Simulation summary

Compound, Space group, Case, Functional, Remark, Result, experimental value
TaBiO₄, I4₁/amd, -, PBE0@PBE, -, computed band gap 4.65 eV, "TaBiO4 (P-1): band gap 3.06 eV (powder, UV-vis diffuse reflectance)"
SiSn, R3̄m, -, PBE, -, density of states within about 0.2 eV of the Fermi level 0.225 states/eV per atom, -
Ni₃LiNa₂O₆, P1̄, (010) plane strained biaxially by -4.5%, PBEsol, -, "density of states within about 0.4 eV of the Fermi level 0.391 states/eV per atom; spin polarisation near the Fermi level 81.89 %; largest spin moment on one atom 0.773 μB; energy relative to the unstrained cell 28.33 meV/atom; mean in-plane stress, positive in tension -11.50 GPa", -
TiSiS₂, Pmm2, -, LDA, -, volume 16.2 Å³/atom, -
TiHfGe₂, R3̄m, -, PBE, -, "density of states within about 0.2 eV of the Fermi level 0.284 states/eV per atom; mean Fermi velocity 3.937 10⁵ m/s; Drude plasma energy (mean over directions) 2.347 eV; Drude plasma energy (in the basal plane) 2.233 eV; Drude plasma energy (along c) 2.559 eV; resistivity times mean free path, ρλ (mean over directions) 37.77 10⁻¹⁶ Ω m²", -
In₄BrClI₂, Cm, at 1 GPa, HSE06, -, computed band gap 1.15 eV, -
Al₇PAs₅Sb, R3m, -, PET-OMAD-S (machine-learned potential), -, lowest optical phonon at the zone centre (negative if imaginary) 35.97 cm⁻¹, -
Bi₈Te₉, R3̄m, "uniaxial strain ∥ [112̄0]: +2.25%, transverse dimensions constant", PBE+D3(BJ), -, "energy relative to the unstrained cell 3.832 meV/atom; uniaxial stress, positive in tension 1.581 GPa", -
TlCrF3, P4/mmm, on the lattice of KCrF3, PBEsol, -, mean distance to the nearest neighbour 2.232 Å; mean distance from the Tl site to its 12 nearest neighbours 2.915 Å, -
Se, P3121, at 4 GPa, PBE+D4, -, volume 21.9 Å³/atom, "Se (P21/c) at ambient pressure: volume 29.25 Å³/atom (150 K, diffraction)"
NiPdGe, P4/nmm, -, WC, doubtful: it includes the strain energy of another functional's geometry, formation energy -0.50 eV/atom, -
zinc-blende ZnS, F-43m, -, PBEsol, -, density 4.224 g/cm³; mean distance to the nearest neighbour 2.317 Å; lattice constant a 5.351 Å; shortest distance from Zn to another atom 2.317 Å, "density 4.09 g/cm³ (α, cubic, 293 K), a = 5.41 Å (cubic (c-ZnS))"
Si₃H, -, two-dimensional (2D) nanosheet, HSE06, -, ionization energy 5.00 eV, -
Ge3Si3N8, R3, -, revPBE+D3(BJ), -, mean electron effective mass 0.36 m_e, -
InSc₅N₆, P3̄m1, -, r2SCAN, -, lowest optical phonon at the zone centre (negative if imaginary) 92.70 cm⁻¹, -
MoO3, -, "sheet, +2% biaxial strain in its plane", GLLB-SC, -, computed smallest direct gap 4.699 eV, -